## Ba3Mg2CdO6 (C2)
WC results
enthalpy of formation: -2.48 eV atom⁻¹

## hexagonal Y3CuGa2Al3 (P-62m, No. 189)
r2SCAN meta-GGA results
intrinsic resistivity at 300 K: 44.1 μΩ·cm

## monoclinic AlIn3Se8 (Cm, No. 8)
HSE06+D3(BJ) results
calculated Eg: 1.08 eV

## MgSc3O (Pmmm)
rVV10 results
mean density of states in a window of roughly ±0.2 eV centred on EF: 0.758 states/eV per atom

## tetragonal ZrGaAl (P4/nmm, No. 129)
GGA-PBEsol results
atomic volume: 17.6 Å³/atom

## Sr3Ca3SnS8 (R-3m), +3% uniaxial strain along [11-20], other dimensions held
r2SCAN meta-GGA results
static dielectric constant: 10.8

## paramontroseite VO2 (Pnma, No. 62), +2.4% biaxial strain parallel to (010), zero out-of-plane strain
r2SCAN meta-GGA results
lowest zone-center optical phonon frequency (negative if imaginary): 57.82 cm^-1

## Hf2N2O (I4/mmm)
HSE06 hybrid DFT results
calculated minimum direct band gap: 3.367 eV

## K2Na2ThS4 (C2/m)
r²SCAN+D4+SOC results
atomic volume: 29.7 Å³/atom

## Hf2ZrTiSi2 (Fmm2)
PBEsol+DMFT results
largest local d moment surviving at long times in the paramagnet: 0.122 Bohr magnetons
largest instantaneous d-shell magnetic moment: 1.616 Bohr magnetons
quasiparticle mass enhancement 1/Z: 1.058

## hexagonal Cs4Na2AsP (P-6m2, No. 187)
GGA-PBEsol results
lowest zone-center optical phonon frequency (negative if imaginary): 30.15 cm^-1

## rhombohedral AsSb3Se2Te4 (R3m, No. 160)
r²SCAN+rVV10+SOC results
remark: doubtful: it includes the strain energy of another functional's geometry
enthalpy of formation: -0.14 eV atom⁻¹

## tetragonal SnCd4Se5 (I-4, No. 82), +3% (001) biaxial strain
WC results
calculated minimum direct band gap: 1.369 eV

## cubic Zr6CdAg (Pm-3, No. 200)
HSE06 hybrid DFT results
atomic volume: 21.8 Å³/atom

## hexagonal LiSr2CuSb2 (P-6m2, No. 187)
GGA-PBEsol results
bulk elastic modulus: 45 GPa

## Ta3Pd2 (I4/mmm), -1% biaxial strain in the (001) plane
r2SCAN meta-GGA results
atomic volume: 16.6 Å³/atom

## trigonal BaNiZnBr6 (P312, No. 149)
RS-DDH results
calculated Eg: 4.14 eV

## cubic TlPN2 (Fd-3m, No. 227)
rVV10 results
lowest zone-center optical phonon frequency (negative if imaginary): -211.6 cm^-1

## orthorhombic ZrCu2In (Pmmm, No. 47)
r²SCAN+SOC results
remark: doubtful: it includes the strain energy of another functional's geometry
enthalpy of formation: -0.09 eV atom⁻¹

## CuAg2O (C2/m)
HSE06 hybrid DFT results
mean density of states in a window of roughly ±0.4 eV centred on EF: 0.116 states/eV per atom
Ag3O–Cu3O mixing energy (P-31m endmembers as reference): 10.25 meV/atom

## L12 Mn3Ge, +2% biaxial strain parallel to (001), zero out-of-plane strain
PET-OMat-S (machine-learned potential) results
lowest zone-center optical phonon frequency (negative if imaginary): 177.1 cm^-1

## tetragonal Ta5Ni2 (I4/mmm, No. 139), in the Ta5Pd2 lattice
r2SCAN meta-GGA results
average nearest-neighbor distance ⟨dNN⟩: 2.761 Å
average Ni-site bond length (14 nearest neighbors): 2.886 Å

## rhombohedral InTe (R-3m, No. 166)
HSE06+D3(BJ) results
calculated Eg: 0.92 eV
measured: InTe (I4/mcm): band gap 0.22 eV (polycrystal, optical absorption)

## monoclinic Ga2Te3 (Cc, No. 9)
r2SCAN meta-GGA results
GH: 18.28 GPa
Young's modulus (Voigt–Reuss–Hill average): 44.57 GPa
Hill-averaged Poisson ratio: 0.219
polycrystalline longitudinal sound velocity: 3.073 km/s
polycrystalline shear wave velocity: 1.844 km/s

## cubic W (Im-3m, No. 229), under uniaxial strain of +0.75% in the [110] direction
r2SCAN meta-GGA results
atomic volume: 15.9 Å³/atom
measured: unstrained W (Im-3m): volume 15.85 Å³/atom (298 K, diffraction)

## monoclinic La2Ag3In (Cm, No. 8)
r2SCAN meta-GGA results
average La-site bond length (16 nearest neighbors): 3.563 Å

## tetragonal SiS2 (I-42d, No. 122), uniaxial [100] strain of +1%, laterally clamped
r2SCAN meta-GGA results
lowest zone-center optical phonon frequency (negative if imaginary): 122.4 cm^-1

## tetragonal SnSiS4 (I-4, No. 82)
GGA-PBEsol results
enthalpy of formation: -0.52 eV atom⁻¹

## tetragonal YRh4CuGa2 (P4/mmm, No. 123)
GGA-PBEsol results
intrinsic resistivity at 300 K: 15.2 μΩ·cm

## rhombohedral PbB2GeO6 (R-3, No. 148)
r2SCAN meta-GGA results
hole effective mass mh* harmonically averaged over directions: 1.693 mₑ

## rhombohedral BeHgZn2S4 (R3m, No. 160), under uniaxial strain of +0.75% in the [1-100] direction
HSE06 hybrid DFT results
calculated Eg: 2.02 eV

## rhombohedral Sn4SiGe5 (R3m, No. 160)
GGA-PBEsol results
bulk elastic modulus: 54 GPa